- umangite (Cu₃Se₂), -1% biaxial strain in the (001) plane: GGA-PBE near-Fermi-level density of states (DOS, window half-width ≈ 0.2 eV) 0.844 states/eV per atom, strain energy 0.736 meV per atom, mean biaxial stress (tension positive) -0.696 GPa
- WS₂ (space group #164): PBE+D3(BJ) volume per atom 17.3 Å³/atom; vs expt.: WS2 (R3m): volume = 17.74 Å³/atom (diffraction)
- MgZn₃Te₄ (space group #38), +1.5% biaxial strain in the (001) plane: HSE06 hybrid DFT calculated VBM–CBM gap 2.04 eV; vs expt.: unstrained MgZn3Te4 (alloy, F-43m): band gap = 2.4 eV (UV-vis-NIR transmittance)
- NaF₂, freestanding sheet: PBE+U (remark: doubtful) work function 6.33 eV
- MoVSn2Se8 (space group Pm), +1.6% biaxial strain in the (001) plane, other dimensions held: rev-vdW-DF2 mean NN distance 2.603 Å, shortest center-to-vertex distance in the V coordination polyhedron 2.453 Å, distance from vanadium to the furthest atom in its first coordination sphere 2.620 Å
- defect chalcopyrite CdGa₂Te₄ (space group #82), +2% biaxial strain in the (100) plane: GGA-PBEsol m_h* (harmonic average over directions) 0.190 m_0, strain energy 3.357 meV per atom, mean biaxial stress (tension positive) 0.883 GPa
- In₄Te₂SeS, freestanding sheet, -0.75% uniaxial strain along a shortest lattice vector: GGA-PBE in-plane transverse strain 0.186 %
- CaSeS (space group #9): DFT-LDA density 3.760 g/cm^3, mean NN distance 2.477 Å, a-axis lattice constant 8.896 Å, b-axis lattice constant 4.343 Å, lattice constant c 7.948 Å, angle between the a and c axes of the conventional cell 119.6 deg
- AlInN₂ (space group #6), Pm order with 56% unlike pairs: PBEsol+D3 (remark: doubtful: the cells may differ in a second way, such as a distortion that only some of them made, so their differences needn't come from the stated change) calculated VBM–CBM gap 1.25 eV; vs expt.: Al0.5In0.5N (alloy, wurtzite, P63mc): optical gap = 2.56 eV (film, sputtered on sapphire, degenerate n-type 10^20-10^21 cm-3, Burstein-Moss shifted)
- Ag₂Cu₂TeO₆ (space group #12): GGA-PBEsol magnetization M 0.00 μB per atom
- TiSiO₄ (space group #186), -0.5% biaxial strain in the (0001) plane: GGA-PBE volume per atom 20.9 Å³/atom
- GeBi₂S₄ (space group #166): rev-vdW-DF2 (remark: doubtful: the reference from which the result counts may be unsound) formation enthalpy -0.14 eV atom⁻¹
- HfSSe (space group P3m1): r2SCAN+rVV10 volume per atom 23.7 Å³/atom
- KBr₂Cl (space group #123): PET-MAD-S 1.6 (machine-learned potential) C11 20.14 GPa, C12 10.16 GPa, C13 0.87 GPa, C33 54.28 GPa, C44 -2.00 GPa
- FeGe₂ (space group #69), at 10 GPa: GGA-PBEsol a-axis lattice constant 4.798 Å, b-axis lattice constant 8.069 Å, lattice constant c 8.084 Å, density 8.535 g/cm^3, mean NN distance 2.445 Å, shortest center-to-vertex distance in the Fe coordination polyhedron 2.399 Å; vs expt.: FeGe2 (tetragonal, I4/mcm) at ambient pressure: density = 7.7 g/cm³
- Pb₂ScVO₆ (space group #38), on the lattice of Pb2ScNbO6: RPBE (remark: doubtful) m_h* (harmonic average over directions) 1.664 m_0